Computed values

At the PET-OMAD-S (machine-learned potential) level, Cs2AgSbBr6 double perovskite (Fm-3m) shows a volume of 34.0 Å³ per atom.

At the DFT-PBEsol level, rock-salt SSr (No. 225) shows a bulk modulus of 53 GPa. When SSr (Fm-3m) is measured, the bulk modulus is 58 GPa.

According to HSE06@PBE, cubic Li2S (-1.2% (111) biaxial strain) has a calculated smallest direct gap of 5.478 eV.

According to DFT-PBEsol, the potassium magnesium antimonide KMgSb (No. 129) has a bulk modulus of 24 GPa.

According to DFT (LDA), cristobalite-type BAsO4 (I-4) (at 2.5 GPa) has a mean electron effective mass of 0.63 electron masses.

At the DFT-PBEsol level, NaNSiO (R3m) shows a volume of 16.2 Å³ per atom.

According to DFT-PBEsol, the calcium ruthenium phosphide CaRu2P2 (No. 139) (lattice parameters set to CaNi2P2 values) has a density of states within about 0.2 eV of the Fermi level of 0.316 states/eV per atom, a Drude plasma energy (mean over directions) of 4.763 eV, a Drude plasma energy (in the basal plane) of 4.362 eV, a Drude plasma energy (along c) of 5.477 eV, a resistivity times mean free path, ρλ (mean over directions) of 14.21 10⁻¹⁶ Ω m² and a resistivity times mean free path, ρλ (in the basal plane) of 16.93 10⁻¹⁶ Ω m².

At the DFT-PBEsol level, the tin lead oxide SnPb3O8 (No. 71) shows a mean distance from Sn to its 6 nearest neighbours of 2.089 Å.

According to PET-OMAD-S (machine-learned potential), scheelite O4SrW has a shear modulus (Hill average) of 30.27 GPa, a Young's modulus (Hill average) of 79.33 GPa, an elastic constant C11 of 117.0 GPa, an elastic constant C12 of 64.11 GPa, an elastic constant C13 of 42.90 GPa and an elastic constant C33 of 100.8 GPa.

According to DFT (LDA), AlB2-type B2Zr (No. 191) has a volume of 9.9 Å³ per atom. In the lab, it shows a volume of 10.18 Å³/atom (diffraction).

At the EAM (force field) level, L12 AgPt3 (No. 221) (remark: without LO-TO splitting) shows a highest zone-center phonon frequency of 188 cm⁻¹.

According to DFT (LDA), B1 LaP (at p = 4 GPa) has a density of states within about 0.2 eV of the Fermi level of 0.148 states/eV per atom.